DFT results

Cr3Si-type trimolybdenum silicide by BLYP => elastic stiffness c33 398 GPa, elastic stiffness c44 87.7 GPa, elastic stiffness c66 87.7 GPa; vs measured: C44 = 130 GPa (single crystal, nanoindentation)
RbTi$_{2}$(PO$_{4}$)$_{3}$ (R$\bar{3}$c, rhombohedral) by PBE0 => elastic stiffness c33 247 GPa, elastic stiffness c44 87.9 GPa, elastic stiffness c66 55.1 GPa
Fe$_{2}$P (diiron phosphide) (P$\bar{6}$2m, hexagonal) by PBE+D3 => elastic stiffness c33 328 GPa, elastic stiffness c44 122 GPa, elastic stiffness c66 105 GPa
2H-molybdenum diselenide (P6$_{3}$/mmc, hexagonal) by vdW-DF-cx => elastic stiffness c33 52.5 GPa, elastic stiffness c44 19.2 GPa, elastic stiffness c66 71.2 GPa; vs measured: C33 = 54.9 GPa (femtosecond pump-probe), C44 = 17.75 GPa (Raman spectroscopy), C66 = 71 GPa (single crystal, micro-Brillouin light scattering)
stibnite-type bismuth sulfide by PBE+D3 => elastic stiffness c33 72.3 GPa, elastic stiffness c44 35.5 GPa, elastic stiffness c66 12.2 GPa
magnesium aluminate spinel by DFT (PBE) => elastic stiffness c33 255 GPa, elastic stiffness c44 141 GPa, elastic stiffness c66 141 GPa; vs measured: C44 = 157.58 GPa (spinel, single crystal, 298 K)
C15 lanthanum dialuminide by PBE+D3 => elastic stiffness c33 149 GPa, elastic stiffness c44 44.7 GPa, elastic stiffness c66 44.7 GPa
GdFeO3 (Pnma) by r2SCANh => elastic stiffness c33 311 GPa, elastic stiffness c44 95.9 GPa, elastic stiffness c66 120 GPa
ferrite (iron) by r2SCAN+D4 => elastic stiffness c33 230 GPa, elastic stiffness c44 101 GPa, elastic stiffness c66 101 GPa; vs measured: C44 = 112 GPa (bcc, extrapolated to 0 K)
wolframite indium niobate by r2SCAN0 => elastic stiffness c33 324 GPa, elastic stiffness c44 76.9 GPa, elastic stiffness c66 66.6 GPa
perovskite neodymium scandate by DFT (r2SCAN) => elastic stiffness c33 294 GPa, elastic stiffness c44 89.9 GPa, elastic stiffness c66 107 GPa
tetragonal lead tungstate by PBE0 => elastic stiffness c33 94.4 GPa, elastic stiffness c44 23.9 GPa, elastic stiffness c66 36.7 GPa
rock-salt HfC (Fm-3m) by r2SCAN0 => elastic stiffness c33 541 GPa, elastic stiffness c44 207 GPa, elastic stiffness c66 207 GPa; vs measured: C44 = 180 GPa
scheelite calcium tungstate by r2SCAN0 => elastic stiffness c33 140 GPa, elastic stiffness c44 35.6 GPa, elastic stiffness c66 44.4 GPa; vs measured: C33 = 125 GPa (scheelite, single crystal, 298 K), C44 = 33.61 GPa (300 K, ultrasound velocities), C66 = 45.07 GPa (300 K, ultrasound velocities)
ZrSiS (P4/nmm) by vdW-DF-cx => elastic stiffness c33 236 GPa, elastic stiffness c44 89.7 GPa, elastic stiffness c66 137 GPa
infinite-layer LaNiO$_{2}$ by DFT (PBEsol) => elastic stiffness c33 255 GPa, elastic stiffness c44 51.1 GPa, elastic stiffness c66 82.1 GPa